First-principles data

r2SCAN meta-GGA predicts that Pd3Cu2Zn4 (C2/m) has a resistivity times mean free path along worst axis of 12.5 ×10⁻¹⁶ Ω m².
r2SCAN meta-GGA gives LaSe2F (C2/m) a distance to the next valence band of 0.64 eV.
r2SCAN meta-GGA predicts that CeZrSe4 (C2/m) has a r2SCAN gap without the coupling of 0.74 eV.
r2SCAN meta-GGA gives Ir2TiIn (P4/mmm) a nearest neighbours (Ir–Ti) of 2.65 Å and a nearest neighbours (Ir–In) of 2.89 Å.
r2SCAN meta-GGA predicts that Sr2Pd3Cu (R-3m) has a colour CIELAB (L*) of 79, a colour CIELAB (a*) of -3, a colour CIELAB (b*) of 6 and a colour CIELAB (C*) of 6.
r2SCAN meta-GGA gives Cu3Ge (Imm2) an absorption of a small sphere in water (400 to 700 nm) of 16 μm²/μm³ and an absorption of a small sphere in water (700 to 1350 nm) of 3.5 μm²/μm³.
r2SCAN+rVV10 predicts that MgAs2I8 (P-1) has a nearest neighbours (As–I) of 2.58 Å and a nearest neighbours (Mg–I) of 2.86 Å.
r2SCAN meta-GGA gives Mn5Co (C2/m) a largest spin moment within a sphere of 3.69 μB.
HSE06 hybrid DFT predicts that BaLu6Ge7O24 (P21/m) has a calculated band gap of 5.54 eV.
r2SCAN shifted to the HSE06 gap gives Pb2RhF7 (P21/c) a refractive index at long wavelengths of 1.80, an electronic permittivity of 3.25, a refractive index at 589 nm of 1.83, a birefringence at long wavelengths of 0.017, a birefringence at 589 nm of 0.018 and a Abbe number of 37.
Experimentally, SrFeO3 (Pm-3m) has an ordered moment of 2.96 μB (for Fe, at 2 K, by neutron diffraction, on a single crystal) and an ordered moment of 0.3 μB (for O, approximate value, neutron diffraction). HSE06 hybrid DFT predicts that SrFeO3 (C2/m) has a sizes of the largest moments within atomic spheres (Fe) of 3.78 μB and a sizes of the largest moments within atomic spheres (O) of 0.23 μB.
HSE06 hybrid DFT predicts that K3CdPu2O9 (P-3m1) has a calculated band gap of 2.23 eV.